{"formula": "wurtzite ZnSe", "sg": "P63mc", "case": "(10-10) surface, 3.4 Å film", "xc": "HSE06@PBE", "calculated lowest direct bandgap [eV]": 3.297, "experiment": "bulk ZnSe (wurtzite, P63mc): band gap = 2.8 eV"}
{"formula": "A-type lutetia", "sg": "No. 164", "xc": "WC", "calculated lowest direct bandgap [eV]": 3.795, "experiment": "Lu2O3 (Ia-3): band gap = 5.79 eV (optical spectra)"}
{"formula": "Sn2Ge2H", "case": "sheet, with Br for the outermost H", "xc": "HSE06", "calculated lowest direct bandgap [eV]": 0.272}
{"formula": "PtS", "sg": "P42/mmc", "xc": "PBE0@PBE", "calculated lowest direct bandgap [eV]": 2.269, "experiment": "optical gap = 0.8 eV (298 K)"}
{"formula": "ZrSSe", "sg": "Imma", "case": "(110) surface, 8.0 Å film", "xc": "HSE06@PBE", "calculated lowest direct bandgap [eV]": 1.500}
{"formula": "anatase hafnia (1 1 0)", "case": "film thickness 5.6 Å", "xc": "HSE06@PBE", "calculated lowest direct bandgap [eV]": 5.514, "experiment": "bulk HfO2 (phase not stated): smallest direct gap = 5.9 eV"}
{"formula": "zinc-blende indium(III) antimonide", "xc": "r²SCAN", "remark": "doubtful: the gap is so narrow that the bands may be crossed or inverted", "calculated lowest direct bandgap [eV]": 0.114, "experiment": "band gap = 0.17 eV (sphalerite, 300 K, direct)"}
{"formula": "orthorhombic barium chloride (0 1 0)", "case": "film thickness 7.0 Å", "xc": "r²SCAN", "calculated lowest direct bandgap [eV]": 5.861}
{"formula": "SnHfO4", "case": "(010)-oriented film, t_film ≈ 10 Å, surface ∥ parent {110}_tet", "xc": "GGA-PBEsol", "calculated lowest direct bandgap [eV]": 1.432}
{"formula": "wurtzite aluminum nitride (10-10)", "sg": "No. 186", "case": "film thickness 10.8 Å", "xc": "HSE06", "calculated lowest direct bandgap [eV]": 3.901, "experiment": "bulk AlN (2H, P63mc): band gap = 6.2 eV (300 K)"}
{"formula": "rock-salt magnesia (0 0 1)", "case": "film thickness 12.8 Å", "xc": "PW91", "calculated lowest direct bandgap [eV]": 3.610, "experiment": "bulk MgO (NaCl type, Fm-3m): band gap = 8.0 eV"}
{"formula": "NaNbSeS", "sg": "P-6m2", "case": "(11-20) surface, 6.8 Å film", "xc": "LDA", "remark": "doubtful: the gap is so narrow that the bands may be crossed or inverted", "calculated lowest direct bandgap [eV]": 0.117}